tetragonal BaInPdSn2 in I4mm was studied in DFT-PBEsol, where its electron-phonon resistivity at 300 K equals 22.2 μΩ-cm.

Within DFT (r2SCAN), rhombohedral CSbZr6 in R-3 (in the Ti6CSb lattice) is found to have an electron-phonon resistivity at 300 K of 79.1 μΩ-cm.

Within DFT (r2SCAN), InY4Zn2Al in R-3m is found to have an electron-phonon resistivity at 300 K of 51.1 μΩ-cm.

orthorhombic MoN2Ti in Amm2 was studied in DFT-PBEsol (remark: doubtful), where its electron-phonon resistivity at 300 K equals 31.4 μΩ-cm.

Within DFT-PBEsol, NbW5 in P-3m1 is found to have an electron-phonon resistivity at 300 K of 4.0 μΩ-cm.

Within DFT-PBEsol, orthorhombic Al2Cu in Cmcm is found to have an electron-phonon resistivity at 300 K of 5.7 μΩ-cm. When Al2Cu (I4/mcm) is measured, the resistivity is 6.5 μΩ cm (295 K).

hexagonal BaGaPt in P63/mmc (in the SrPtGa lattice) was studied in DFT-PBEsol, where its electron-phonon resistivity at 300 K equals 27.5 μΩ-cm.

Within DFT-PBEsol, tetragonal Co2Ge2La in I4/mmm is found to have an electron-phonon resistivity at 300 K of 20.4 μΩ-cm.

tetragonal AgNiSc2 in P4/mmm was studied in DFT-PBEsol, where its electron-phonon resistivity at 300 K equals 20.1 μΩ-cm.

monoclinic Mo5W in C2/m was studied in DFT (r2SCAN), where its electron-phonon resistivity at 300 K equals 5.8 μΩ-cm.

Within DFT-PBEsol, MgSi2 in R-3m (on the lattice of MgGe2) is found to have an electron-phonon resistivity at 300 K of 30.3 μΩ-cm.

Within DFT-PBEsol, AlNiCu2 in Pmm2 (on the lattice of IrNiCu2) is found to have an electron-phonon resistivity at 300 K of 6.5 μΩ-cm.